Na5P3O10 (C2/c) / r2SCAN meta-GGA / bulk elastic modulus 43 GPa
Zr₂O (P312) / r2SCAN meta-GGA / bulk elastic modulus 164 GPa
AlIr₂O₆ (P321) / r2SCAN meta-GGA / bulk elastic modulus 263 GPa
Sc₃MgAg₄ (R3̄m) / r2SCAN meta-GGA / bulk elastic modulus 84 GPa
Th₂Ni₅B₄ (C2/m) / r2SCAN meta-GGA / bulk elastic modulus 171 GPa
Cd₂GeTe₄ (I4̄) / r2SCAN meta-GGA / bulk elastic modulus 28 GPa
CsCaFe4P4 (P4/mmm) / r2SCAN meta-GGA / bulk elastic modulus 52 GPa
Cr5Si3 (I4/mcm) / DFT (PBEsol) / bulk elastic modulus 244 GPa
CaGaN (P4/nmm) / r2SCAN meta-GGA / bulk elastic modulus 84 GPa
LaIr₃Ge₂ (P6/mmm) / r2SCAN+rVV10 / bulk elastic modulus 200 GPa
Ti₆₃Ga (Fmm2) / r2SCAN meta-GGA / bulk elastic modulus 118 GPa
NiO (Fm-3m) / r2SCAN+U / bulk elastic modulus 213 GPa; vs measured: bulk modulus 189 GPa
GaMoO₃ (C2/c) / r2SCAN+U / bulk elastic modulus 151 GPa
Co₅Si (Pmmn) / r2SCAN meta-GGA / bulk elastic modulus 192 GPa
MgGeAs2 (I-42d) / r2SCAN meta-GGA / bulk elastic modulus 60 GPa
CdIn₂S₄ (Fd3̄m) / r2SCAN meta-GGA / bulk elastic modulus 73 GPa; vs measured: bulk modulus 78 GPa (powder, high-pressure X-ray diffraction)
Pd₃Pt₄Zn (C2/m) / r2SCAN meta-GGA / bulk elastic modulus 221 GPa
SrHf₄Se₈ (R3̄m) / r2SCAN meta-GGA / bulk elastic modulus 38 GPa
Hg5TeSe4 (P3m1) / r2SCAN+rVV10 / bulk elastic modulus 50 GPa
Cu(H2PO2)2 (P21/c) / r2SCAN+rVV10 / bulk elastic modulus 23 GPa
LiYZn₁₇ (R3m) / r2SCAN meta-GGA / bulk elastic modulus 85 GPa
Ba₄Rh (Cmmm) / r2SCAN+rVV10 / bulk elastic modulus 11 GPa
Rb₂MgZnF₆ (P4/mmm) / r2SCAN meta-GGA / bulk elastic modulus 80 GPa
Mn₆N (C2/m) / r2SCAN meta-GGA / bulk elastic modulus 85 GPa